First-principles data

Cr1 Nb1 O4 (#44) / DFT-PBE / enthalpy of formation -2.3 eV per atom
Ga1 In1 Se4 Tl2 (#121) / mBJ / effective mass of electrons 0.46 m0
AgI (F-43m) / DFT-PBEsol (remark: doubtful) / static relative permittivity 7 [lab value: static permittivity = 10 (sphalerite)]
B1 N1 (#187), uniaxial strain ε = +1.5% along [11-20] / HSE06@PBE / calculated band gap E$_g$ 5.6 eV [lab value: unstrained B1 N1 (P-6m2): optical gap = 6.04 eV (deep-UV cryogenic micro-photoluminescence of the exciton)]
Hf3Zr3Al6C10 (P-3m1), -3% uniaxial strain along [0001] / DFT-PBE / DOS within ~0.4 eV of E$_F$ 0.093 states/eV per atom
As1 Li1 Na2 O4 (#187) / SevenNet-l3i5 (machine-learned potential) / C11 76.74 GPa / C12 111.2 GPa / C13 24.53 GPa / C33 84.71 GPa / C44 39.40 GPa
cubic SrRuO$_3$ (#221) / DFT-PBEsol / D$_{calc}$ 6.569 g/cm^3 / mean NN distance 2.118 Å / a-axis lattice constant 3.911 Å / minimum nearest-neighbour distance for Ru 1.956 Å [lab value: SrRuO3 (orthorhombic, Pnma): density = 6.484 g/cm³]
2H-WSe2 (P63/mmc), -1.5% biaxial strain in the (0001) plane / PBE0@PBE / calculated band gap E$_g$ 1.9 eV [lab value: unstrained WSe2 (P63/mmc): band gap = 1.2 eV (indirect)]